Computed values

Y5Ge3 [P63/mcm] by DFT-r2SCAN → zero-point volume expansion 0.31 % of volume, average atomic volume at room temperature 25.42 Å^3/atom, density ρ at room temperature 5.41 g cm⁻³, static bulk modulus 73 GPa, bulk modulus K at T = 0 K 72 GPa, bulk modulus K at room temperature 70 GPa [experimental value: density 5.4 g/cm³ (hexagonal)]
Cr3SnN [P-4m2] by DFT-r2SCAN → zero-point volume expansion 0.70 % of volume, average atomic volume at room temperature 14.05 Å^3/atom, density ρ at room temperature 6.82 g cm⁻³, static bulk modulus 112 GPa, bulk modulus K at T = 0 K 110 GPa, bulk modulus K at room temperature 108 GPa
ScGe2 [Cmcm] by DFT-r2SCAN → zero-point volume expansion 0.54 % of volume, average atomic volume at room temperature 18.66 Å^3/atom, density ρ at room temperature 5.64 g cm⁻³, static bulk modulus 83 GPa, bulk modulus K at T = 0 K 81 GPa, bulk modulus K at room temperature 79 GPa
Ba3Nb2O7 [I4/mmm] by DFT-r2SCAN → zero-point volume expansion 0.60 % of volume, average atomic volume at room temperature 15.28 Å^3/atom, density ρ at room temperature 6.43 g cm⁻³, static bulk modulus 140 GPa, bulk modulus K at T = 0 K 136 GPa, bulk modulus K at room temperature 133 GPa
V2C [P-3m1] by DFT-r2SCAN → zero-point volume expansion 0.59 % of volume, average atomic volume at room temperature 10.85 Å^3/atom, density ρ at room temperature 5.81 g cm⁻³, static bulk modulus 236 GPa, bulk modulus K at T = 0 K 231 GPa, bulk modulus K at room temperature 229 GPa [experimental value: density 5.75 g/cm³ (Mo2C type, x-ray); V2C (Pbcn): volume 10.99 Å³/atom (diffraction)]
antiperovskite Ti3InC [Pm-3m] by DFT-r2SCAN → zero-point volume expansion 0.53 % of volume, average atomic volume at room temperature 15.29 Å^3/atom, density ρ at room temperature 5.87 g cm⁻³, static bulk modulus 156 GPa, bulk modulus K at T = 0 K 153 GPa, bulk modulus K at room temperature 151 GPa
Ti2GeSi [P21/m] by DFT-r2SCAN → zero-point volume expansion 0.56 % of volume, average atomic volume at room temperature 15.50 Å^3/atom, density ρ at room temperature 5.26 g cm⁻³, static bulk modulus 144 GPa, bulk modulus K at T = 0 K 141 GPa, bulk modulus K at room temperature 138 GPa
Pd2MnSn [Fm-3m] by DFT-r2SCAN → zero-point volume expansion 0.42 % of volume, average atomic volume at room temperature 16.55 Å^3/atom, density ρ at room temperature 9.69 g cm⁻³, static bulk modulus 140 GPa, bulk modulus K at T = 0 K 138 GPa, bulk modulus K at room temperature 131 GPa [experimental value: volume 16.25 Å³/atom (diffraction)]